DFT results

crystal; space group; system; functional; remark; result; lab value
orthorhombic Sc₆Au₅Ag (010) surface; Cmmm; d_slab = 21.5 Å; r2SCAN meta-GGA; -; "average distance from each atom to its closest neighbor 2.842 Å; film thickness (nucleus to nucleus) 19.43 Å; minimum atomic pair distance r_min 2.764 Å"; -
orthorhombic CsPbCl3; Pnma; -; DFT (PBEsol); -; orientationally averaged effective hole mass (harmonic average) 1.680 m0; -
orthorhombic MoPt₂Si₃; Pmc2₁; Ir-for-Pt substitution (IrPt) (10-fold site), 1 out of 8; optPBE-vdW; -; density of electronic states g(E) within roughly 0.4 eV on either side of the Fermi level 0.202 states/eV per atom; -
trigonal Sn₄Te₅; P3̄m1; S-for-Te substitution (STe) (site 1 of 3), x_S = 20%; r2SCAN meta-GGA; -; density of electronic states g(E) within roughly 0.4 eV on either side of the Fermi level 0.417 states/eV per atom; -
Zr3Zn4Se; I4/mcm; P substituting for Se, 1 in 4; r2SCAN meta-GGA; -; "cell parameter a 7.366 Å; lattice parameter c 10.27 Å; average distance from the dopant site to its 6 nearest neighbors 2.639 Å; relative change in mean atomic volume -0.780 %"; -
cubic Ti₆PdSb; Pm3̄; -; DFT (PBEsol); -; mean atomic volume 16 Å^3/atom; -
orthorhombic Rb₂TlBr₃; Immm; -; PET-OMat-S (machine-learned potential); -; E_form -1.6 eV per atom; -
hexagonal LaRh₃Ga₂; P6/mmm; neutral C interstitial (Cᵢ), 36-atom supercell; r2SCAN meta-GGA; -; density of electronic states g(E) within roughly 0.4 eV on either side of the Fermi level 0.434 states/eV per atom; -
gillardite (H₆Cu₃NiO₆Cl₂); -; neutral Ni interstitial (Niᵢ), relative to the pure elements, supercell of 36 atoms; r2SCAN meta-GGA; doubtful; formation energy E_f 0.8 eV; -
Mg₂NiGa₃; -; (010)-oriented film, ≈8-Å-thick layer with the outermost Mg substituted by Li, indices in the ordered crystal's lattice basis; DFT-LDA; doubtful; density of electronic states g(E) within roughly 0.2 eV on either side of the Fermi level 0.374 states/eV per atom; -
orthorhombic Ti₂AlO₅ (001) surface; Cmcm; d_slab = 14.5 Å; r2SCAN+D3(BJ); -; surface energy 1.9 J/m^2; -
tetragonal Sr₂Pt₄NiSi₃; P4̄m2; Sn-for-Si substitution (SnSi) (5-fold site), 1 out of 12; DFT (PBEsol); -; density of electronic states g(E) within roughly 0.4 eV on either side of the Fermi level 0.645 states/eV per atom; -
Sc3MoN4; P2/c; (110) surface, 7.9 Å film; r2SCAN meta-GGA; -; theoretical Eg (direct) 0.319 eV; -
Zr2IrP; P21/m; (001) surface, 7.1 Å film; HSE06 hybrid DFT; -; density of electronic states g(E) within roughly 0.2 eV on either side of the Fermi level 0.342 states/eV per atom; -
orthorhombic TaNbRu₄Rh₂; Pmm2; neutral vacancy on the Ru sublattice (VRu) (site 1 of 4), relative to the pure elements, supercell of 32 atoms; MACE-MPA-0 (machine-learned potential); -; formation energy E_f 2.4 eV; -
tetragonal Ta₄VC₅; I4/mmm; P-for-C substitution (P_C) (next to 6 Ta), 1 out of 25; DFT (PBEsol); doubtful: the cells may differ in a second way, such as a distortion that only some of them made, so their differences needn't come from the stated change; substitutional energy 2.2 eV; -
orthorhombic Ba₄SO₃; Cmce; -; DFT (PBEsol); -; theoretical E_gap 2.0 eV; -
trigonal W₂CrSe₄Te₂; P3m1; neutral Te-on-W antisite (TeW) (site 2 of 2), relative to the pure elements, supercell of 36 atoms; DFT (PBEsol); doubtful: it includes the strain energy of another functional's geometry; formation energy E_f 5.7 eV; -
orthorhombic Sc₃NiC₄ (100) surface; Immm; d_slab = 6.8 Å; HSE06 hybrid DFT; -; theoretical E_gap 0.0 eV; bulk Sc3NiC4 (Immm): band gap = 0 eV (a metal, no gap)
Sc4PtCu2Ga; R-3m; -; r2SCAN meta-GGA; -; "cell parameter a 4.630 Å; lattice parameter c 22.72 Å"; -
hexagonal WAl₅; P6₃22; Cr-for-W substitution (CrW), 1 out of 6; MS0; -; density of electronic states g(E) within roughly 0.4 eV on either side of the Fermi level 0.196 states/eV per atom; -
monoclinic Hf₂SnGeO₈; P2/m; neutral vacancy on the O sublattice (VO) (next to 1 Ge and 2 Hf), relative to the pure elements, supercell of 24 atoms; DFT (PBEsol); -; formation energy E_f 5.0 eV; -
MnCN2; R-3m; Ge substituting for N, 1 in 16; HSE06 hybrid DFT; -; "theoretical largest energy gap near the Fermi level 1.278 eV; theoretical E_LUMO − E_HOMO 0.000 eV; net spin magnetization integrated over the cell 1 μ_B; largest atomic spin magnetic moment 4.545 μ_B"; undoped MnCN2 (R-3m): band gap = 3.4 eV (powder, 295 K, N K-edge X-ray emission and absorption)
rhombohedral YScAsTe (112̄0) surface; R3m; d_slab = 4.0 Å; HSEsol; -; workfunction 3.9 eV; -
triclinic La₂Cu₂P₃; P1̄; -; HSE12s; -; density of electronic states g(E) within roughly 0.4 eV on either side of the Fermi level 0.054 states/eV per atom; -
CaSn₂Te₃; -; (001)-oriented film, t_film ≈ 13 Å, surface ∥ parent {110}_cubic; r2SCAN meta-GGA; -; CBM depth below vacuum 4.5 eV; -
Ge₂Si₁₀H₃; -; 2D sheet, F-terminated in place of the outermost H; DFT-LDA; -; theoretical E_gap 0.5 eV; -
Cd2Al3InO8; R-3m; -; DFT (PBEsol); -; bulk modulus B0 168 GPa; -
K3CoN6O12; Fm-3; neutral K vacancy (site 2 of 2), 44-atom cell; DSH; -; net spin magnetization integrated over the cell 1 μ_B; -
tetragonal Ca₂Pt₃PdGe₄; P4̄m2; -; r2SCAN-L; -; density of electronic states g(E) within roughly 0.4 eV on either side of the Fermi level 0.454 states/eV per atom; -
monoclinic Cd₄ZnHgS₃Te₃; Cm; -; PET-OMAD-S (machine-learned potential); -; "polycrystalline shear modulus in the Voigt-Reuss-Hill approximation 15.61 GPa; aggregate Young's modulus Y (VRH) 42.29 GPa; highest Gamma-point phonon wavenumber of the calculated cell 281.7 cm^-1; mixing energy relative to Cd₄Hg₂S₃Te₃ and Cd₄Zn₂S₃Te₃ in the Cm structure -4.430 meV/atom; isotropic Poisson ratio (VRH) 0.355; isotropic aggregate VP 3.436 km/s"; -
orthorhombic VWAsP (010) surface; Pmn2₁; d_slab = 17.1 Å; rMS-RPBEl; -; theoretical E_gap 0.0 eV; -